MnSeO3 (Pnma): calculated and measured properties

### Néel temperature
| source | value | notes |
|---|---|---|
| r2SCAN+U | 39 K | calculated |
| r2SCAN+U fit to orders, Monte Carlo | 39 K | calculated |
| measured | 51 K | orthorhombic, distorted perovskite type, also weak ferromagnetism below TN |
| measured | 53.5 K | distorted perovskite, neutron powder diffraction |

### Curie-Weiss temperature
| source | value | notes |
|---|---|---|
| r2SCAN+U fit to orders | -55 K | calculated |
| r2SCAN+U | -54 K | calculated |
| measured | -80 K | orthorhombic, distorted perovskite type |

### Volume
| source | value | notes |
|---|---|---|
| r2SCANh | 12.22 Å³/atom | calculated |
| r2SCAN+rVV10 | 12.1 Å³/atom | calculated |
| r2SCAN+U | 12.42 Å³/atom | calculated |
| DFT (r2SCAN) | 12.3 Å³/atom | calculated |
| r2SCAN+U+rVV10 | 12.22 Å³/atom | calculated |
| measured | 12.33 Å³/atom | diffraction |